Crystal, Space group, Case, Functional, Theoretical Eg [eV], experiment
ScSnSbTe4, R3m, uniaxially strained by +2% along [0001], r2SCAN, 0.54, -
MgCd2Te3, Cmc21, at the lattice parameters of MgHg2Te3, HSE06, 2.13, -
YIn3, I4/mmm, -, mBEEF, 0.00, "YIn3 (L1_2, Pm-3m): band gap = 0 eV (a metal, no gap)"
SrHfF6, R-3m, -, rev-vdW-DF2, 6.78, -
ordered Ge0.5Sn0.5S1.5Se0.5, Pm, -, HISS, 1.36, -
ordered AlP0.5As0.25Sb0.25, R3m, -, HSE06, 0.86, -
ordered BaZr0.5Ti0.5S3, Fm-3m, -, HLE17, 0.32, -
Rb3NbSeTe3, R3m, "biaxial ε∥ = -1.2%, (0001) plane", B1WC, 2.05, -
rocksalt YN, Fm-3m, uniaxially strained by +3% along [001], HISS, 1.58, unstrained YN (Fm-3m): band gap = 1.5 eV
MnZn3Te4, P-42m, "biaxial ε∥ = -1.6%, (110) plane", HSE06, 2.24, -
ordered Al0.5In0.5P0.5Sb0.5, Cm, -, evGW@r2SCAN, 1.54, -
In2O3, R-3, -, GW (G₀W₀@HSE06), 3.02, "In2O3 (cubic, Ia-3): band gap = 2.6 eV (indirect, forbidden)"
ordered Mg0.5Hg0.5S0.25Se0.75, P3m1, "(10-10) plane strained biaxially by -3%, remaining dimensions unchanged", HSE06, 1.03, -
ordered Ru2Ge0.5Si0.5, P4/mmm, -, HSE06, 0.00, -
WPt2Cu, P4/mmm, "biaxial ε∥ = -1.5%, (100) plane", r2SCAN, 0.00, -
ZrS, I41md, -, PBEsol, 0.00, "ZrS (NaCl type, Fm-3m): band gap = 0 eV (a metal, no gap)"
MgC2, C2/m, -, r2SCAN, 2.75, -
ordered ZrS0.5Se1.25Te0.25, P3m1, at the lattice parameters of Sn4S2Se5Te, HISS+SOC, 0.00, -
V2WSi2, P4/mbm, -, HSE06, 0.00, -
AgIrCu, P4/nmm, -, r2SCAN, 0.00, -
MgCdSi2As4, I-4, -, TASK, 2.18, -
ordered Sn0.4Ge0.6Se0.2Te0.8, R3m, -, optB88-vdW, 0.45, -
Al4GaP3Se3, Pmm2, -, HSE06, 1.82, -
Ga5P2As3, R3m, -, PBEsol, 0.84, "GaAs0.6P0.4 (alloy, F-43m): band gap = 1.91 eV (300 K)"